[optB88-vdW] Ga₄GePb₄S₁₂ (space group P4̄2₁c): E_form = -0.66 eV/atom
[r2SCANh] Ba₄NaO₁₂Sb₃ (space group Im3̄m): E_form = -2.37 eV/atom
[DFT-PBE] lawrencite (FeCl2) (space group R-3m): E_form = -0.75 eV/atom [observed: formation enthalpy -1.18 eV/atom (trigonal)]
[revPBE] Mn₂Mo₃O₈ (space group P6₃mc): E_form = -1.67 eV/atom
[DFT (LDA)] B₆P (space group R3̄m): E_form = -0.30 eV/atom [observed: formation enthalpy -129.7 kJ/mol (298 K, from white phosphorus; uncertainty up to 25 kcal/mol; assumed Debye temperature used, vapour equilibrium)]
[DFT-PBEsol] cubic BaO₃Zr: E_form = -3.38 eV/atom [observed: formation enthalpy -1779.5 kJ/mol, or -3.6886 eV/atom (298 K)]
[r2SCAN+D4] magnesite (MgCO3) (space group R-3c): E_form = -2.25 eV/atom [observed: formation enthalpy -1095.8 kJ/mol (magnesite, 298.15 K)]
[hybrid DFT (HSE06)] CoGa₃ (space group P4₂/mnm): E_form = -0.13 eV/atom [observed: formation enthalpy -117.6 kJ/mol, or -0.3047 eV/atom (powder, 298 K, direct synthesis calorimetry)]
[r2SCAN+D4] Ba₂ClCsS₄Sn (space group P2₁/c): E_form = -1.85 eV/atom
[BEEF-vdW] CdCsSe₃Sm (space group Cmcm): E_form = -1.39 eV/atom
[DFT-PBEsol] filled skutterudite CeP₁₂Ru₄: E_form = -0.78 eV/atom
[r2SCAN+D3] CoSb₃ (space group Im3̄): E_form = -0.16 eV/atom [observed: formation enthalpy -66 kJ/mol (298 K, thermochemical tables)]